DFT results

PBE0@PBE gives BaSrZrHfO6 in Pmmm (at 2.5 GPa) a calculated band gap of 5.99 eV.

HSE06@PBE gives Ba2BiTaO6 in R-3 (-3% biaxial strain in the (0001) plane, other dimensions held) a calculated band gap of 3.62 eV. Measurements on Ba2BiTaO6 (R-3) find a band gap of 3.2 eV (film, 40 nm, optical absorption).

PBE gives a free-standing 2D crystal of Pt4SeS7 (+0.5% biaxial strain in its plane) a mean electron effective mass of 0.76 m_e.

PW91 predicts that ZnCdAsCl in P-6m2 has a lowest optical phonon at the zone centre (negative if imaginary) of -62.46 cm⁻¹.

PBEsol gives tetragonal PbTiO3 (+2% biaxial strain in the (001) plane, other dimensions held) a calculated smallest direct gap of 2.204 eV.

HSE06@PBE gives a free-standing 2D crystal of SnBiSbTe4 (+1.5% biaxial strain in its plane) (remark: doubtful: the step to a band edge, which was taken from another method's bands, may not hold here) an ionization energy of 5.23 eV.

PBE predicts that C54 TiGe2 in Fddd has a volume of 16.2 Å³/atom. Experimentally, it has a volume of 15.97 Å³/atom (diffraction).

PBE predicts that TaNb2Mn3Co6 in P63mc has a net magnetic moment of 0.49 μB/atom.

PBE predicts that Co3Ag in I4/mmm (no spin) has a density of states within about 0.4 eV of the Fermi level of 2.454 states/eV per atom and an energy relative to the ferromagnetic start of 303.2 meV per Co atom.

PBE gives ScTaO4 in P21/c a mean electron effective mass of 1.40 m_e.

PBEsol gives paraelectric LiNbO3 in R-3c a volume of 10.6 Å³/atom. In the lab, LiNbO3 (R-3c) shows a volume of 10.29 Å³/atom (diffraction).

HSE06 predicts that 2H-WS2 in P63/mmc has a calculated smallest direct gap of 2.289 eV. Measurements on it find a smallest direct gap of 1.97 eV (roughly, as the A exciton's energy, at an unstated temperature, by spectroscopic ellipsometry, on exfoliated multilayer flakes).

PBE predicts that CsLaNF in R3m (+3% uniaxial strain along [11-20], other dimensions held) has a mean distance to the nearest neighbour of 2.673 Å, a shortest distance from La to its first shell of neighbours of 2.408 Å and a longest distance from La to its first shell of neighbours of 2.433 Å.

PBE gives PbSb2Te4 in I-4m2 a density of 6.473 g/cm³, a mean distance to the nearest neighbour of 3.071 Å, a lattice constant a of 6.260 Å, a lattice constant c of 12.59 Å and a mean distance from the Sb site to its 6 nearest neighbours of 3.108 Å.

PBE+U predicts that Eu3CrB7 in Cmcm has a largest spin moment on one atom of 6.660 μB.

LDA predicts that A15 Zr3Au in Pm-3n has a density of states within about 0.2 eV of the Fermi level of 1.063 states/eV per atom.

PBEsol gives KMgP in P4/nmm (-1.5% biaxial strain in the (110) plane) a lowest optical phonon at the zone centre (negative if imaginary) of 105.8 cm⁻¹, a mean electronic relative permittivity of 6.088 and a long-wavelength refractive index (mean over directions) of 2.467.

PBE+D3(BJ) gives Mo2SSe3 in P-6m2 (-1.5% biaxial strain in the (0001) plane, other dimensions held) a hole mass (harmonic mean over directions) of 1.256 m_e, an energy relative to the unstrained cell of 7.003 meV/atom and a mean in-plane stress, positive in tension of -3.837 GPa.

LDA gives LiAuTaCl6 in R3 a density of states within about 0.2 eV of the Fermi level of 0.612 states/eV per atom.

PBE+D3(BJ) predicts that Sn4Se5Te3 in P3m1 has a calculated band gap of 0.00 eV.

PET-OMat-S (machine-learned potential) gives IrCu in P-6m2 a shear modulus (Hill average) of 79.85 GPa, a Young's modulus (Hill average) of 213.9 GPa, an elastic constant C11 of 400.4 GPa, an elastic constant C12 of 192.5 GPa, an elastic constant C13 of 124.1 GPa and an elastic constant C33 of 337.2 GPa.

PBE predicts that In2GaAl3N6 in P3m1 has a calculated band gap of 1.02 eV.

r2SCAN predicts that ScLuAl2O6 in P21/c (at 6 GPa) has a longest distance from Al to its first shell of neighbours of 1.861 Å and a change in volume of -3.802 %.

PBE gives β-quartz SiO2 (+1.2% biaxial strain in the (0001) plane) (remark: doubtful: the differences between the cells may be largely numerical noise or rounding) a mean electron effective mass of 0.52 m_e. As measured, SiO2 (amorphous) has an electron mass of 0.5 m_e (film, tunnelling effective mass, thermally grown thin oxide, Fowler-Nordheim tunnelling).